formula, symmetry, expt., method, remark, result
Pu₂MgBr₆, C2/m, -, r2SCAN+rVV10, -, electron effective mass along b 4.5 m0; me* (26° from [101]) 6.3 m0
Ba2CaMnO6, C2/c, -, r2SCAN+U, -, magnetic moment at the Mn site 2.45 Bohr magnetons
3R-tungsten(IV) sulfide, -, "WS2 (2M (monoclinic, 1T' layers), C2/m): Debye temperature 213.4 K (powder, calorimetric, heat capacity)", r2SCAN+rVV10, -, ratio of bulk modulus to shear modulus 1.43; longitudinal elastic wave velocity (vl) 3.92 km/s; transverse speed of sound 2.36 km/s; vm 2.61 km/s; Debye temperature 296 K; minimum lattice thermal conductivity 0.70 W/m-K
In₃Au₂CuY₂Ca, Amm2, -, r²SCAN, "metallic, and in good metals electrons carry most of the heat", ratio of bulk modulus to shear modulus 1.90; longitudinal elastic wave velocity (vl) 4.00 km/s; transverse speed of sound 2.22 km/s; vm 2.48 km/s; Debye temperature 262 K; minimum lattice thermal conductivity 0.59 W/m-K
La₃SbO₇, Cmcm, -, r²SCAN, -, "m*_DOS (electrons) 0.64 m0; effective density of states for electrons at T = 300 K 1.3e+19 per cm³; energy separation to the next conduction band 1.11 eV; hole effective mass mh* 2.1 m0; m*_DOS,h 2.5 m0; Nv at 300 K 1e+20 per cm³"
K₃PO₄·7H₂O, P2₁, -, HSE06, -, calculated band gap 6.30 eV
GaNb₃CN, P3̄m1, -, r²SCAN, -, calculated band gap 0.00 eV
Na₄K₂Ge₂O₇, P2₁, -, r2SCAN shifted to the HSE06 gap, -, zero-frequency electronic refractive index 1.59; optical permittivity ε_opt 2.54; refractive index at 589 nm 1.61; long-wavelength Δn 0.008; birefringence (λ = 589 nm) 0.008; Abbe value 42
FeSeS, Pmn2₁, -, r2SCAN + spin-orbit coupling, -, SOC-induced valence-band spin splitting 1 meV; spin splitting ΔCB 21 meV; SOC-induced spin-splitting parameter α (conduction band) 0.18 eV Å
Ti₇HfN₈, Fm3̄m, -, r²SCAN, -, shortest Ti–N bond length 2.10 angstrom; shortest Hf–N bond length 2.17 angstrom
C₁₂H₁₁N₃OS, P1̄, -, r2SCAN+rVV10, -, absolute value of eQV_zz/h at the sulfur nucleus 27.2 MHz; highest nuclear quadrupole resonance frequency of sulfur 14.3 MHz
C₉H₂₁P, P1̄, -, r2SCAN+rVV10, -, shortest C–H bond length 1.09 angstrom; shortest C–P bond length 1.85 angstrom